Calculations on WO3 (Pm-3m) with DFT (r2SCAN) yield an incompressibility of 256 GPa. As measured, WO3 (P21/c) has a bulk modulus of 27 GPa.

With MACE-MPA-0 (machine-learned potential), we obtain for YBiAl2O6 (P-3m1) a heat of formation of -2.7 eV per atom.

With DFT-PBEsol, we obtain for In2GaAlS6 (P-6m2) (at 2 GPa) a computed min. direct gap of 0.520 eV.

Calculations on ordered AlAs0.75Sb0.25 (R3m, No. 160) (+1.2% biaxial strain parallel to (10-10)) with DFT-PBE yield an orientationally averaged effective hole mass (harmonic average) of 0.250 m_e.

With DFT-PBEsol, we obtain for ZrNb3O8 (C222, No. 21) a heat of formation of -2.8 eV per atom.

Calculations on GaP (F-43m) (on the lattice of InP) with PBE+D3(BJ) yield a G_Hill of 35.66 GPa, a Young's modulus E in the Hill approximation of 66.70 GPa, an elastic tensor component C11 of 61.17 GPa, an elastic tensor component C12 of -1.06 GPa, an elastic tensor component C44 of 39.06 GPa and a νH of -0.065. As measured, unstrained GaP (zincblende, F-43m) has a shear modulus of 58 GPa (isotropic polycrystal average), a Young's modulus of 142.9 GPa (isotropic polycrystal average) and a Poisson's ratio of 0.307.

Calculations on MoNi2Al (Fm-3m, No. 225) with DFT-PBE yield a heat of formation of -0.2 eV per atom.

Calculations on ordered MoS1.25Se0.75 (Cm, No. 8) with HSE06@PBE yield a computed min. direct gap of 1.787 eV.

With DFT-PBEsol, we obtain for Tl3SbS3 (R3m, No. 160) (strained +4.5% in shear between [0001] and [1-100]) (remark: doubtful: the k-points may have missed a band edge, or a crossing of bands) a computed band-gap energy of 1.0 eV. In the lab, unstrained Tl3SbS3 (R3m) shows a band gap of 1.78 eV (optical spectroscopy).

Calculations on Sr2CuO2Br2 (I4/mmm, No. 139) (+1.5% strain applied along the [001] axis) with r²SCAN+D3(BJ) yield an a of 3.966 angstrom, a c-axis length of 17.52 angstrom, a density ρ of 5.191 g/cm3, an avg. NN distance rNN of 2.477 angstrom, a minimum distance from Br to its nearest neighbors of 3.094 angstrom and a d_max from Br to its first coordination shell of 3.140 angstrom. Measurements on unstrained Sr2CuO2Br2 (I4/mmm) find a = 3.991, c = 17.136 Å (single crystal, single-crystal X-ray diffraction).

Calculations on BiTeF (P6_3mc, No. 186) with r²SCAN+D3(BJ) yield a density ρ of 7.289 g/cm3, an avg. NN distance rNN of 2.692 angstrom, an a of 4.158 angstrom, a c-axis length of 10.82 angstrom and a mean distance d_avg of the 3 nearest atoms from the F site of 2.541 angstrom.

With rev-vdW-DF2, we obtain for AlBN2 (Pmma) (at 4.5 GPa) a d_max from N to its first coordination shell of 1.529 angstrom and a volumetric strain of -10.44 %.